Calculated properties

HSE predicts that IrAsS (#61) has a theoretical bandgap of 2.45 eV.
r²SCAN gives Co3TiO8 (Immm) a theoretical bandgap of 0.00 eV.
r²SCAN predicts that Ti4AlSiN2 (#38) has a theoretical bandgap of 0.00 eV.
HSE06+D3 predicts that CuZnAuSiTe4 (#82) has a theoretical bandgap of 0.92 eV.
DD-r2SCANH with spin-orbit coupling predicts that Cs2TlAs3P4 (#9) has a theoretical bandgap of 2.28 eV.
r²SCAN predicts that TmHO (#166) (remark: 4f levels left out) has a theoretical bandgap of 3.39 eV.
HSE06+D3 gives Cs3AgZnGaSb3 (#190) a theoretical bandgap of 1.05 eV.
HSE gives CaSc2Se4 (#10) a theoretical bandgap of 1.53 eV.
HSE predicts that Cu2Ti3Nb2O12 (#2) (no spin) has a theoretical bandgap of 2.15 eV.
r²SCAN gives LiTi3N4 (Cmmm) a theoretical bandgap of 0.00 eV.
When ZrI2 (α (β-MoTe2 type), P21/m) is measured, the band gap is 0.1 eV (approximate, electrical). HSE gives zirconium diiodide (#166) a theoretical bandgap of 0.85 eV.
Experimentally, PdP2 (C2/c) has a band gap of 0.65 eV. rev-vdW-DF2 predicts that palladium diphosphide (#64) has a theoretical bandgap of 0.00 eV.
In the lab, BiTaO4 (P-1) shows a band gap of 3.06 eV (powder, UV-vis diffuse reflectance). an optimally tuned hybrid with spin-orbit coupling predicts that bismuth tantalate (#2) has a theoretical bandgap of 4.04 eV.
HSE gives Be3SiO5 (#2) a theoretical bandgap of 7.60 eV.
HSE gives Zn3CoTe4 (#215) a theoretical bandgap of 2.13 eV.
HSE predicts that Mg6Ge2C3 (Immm) has a theoretical bandgap of 0.86 eV.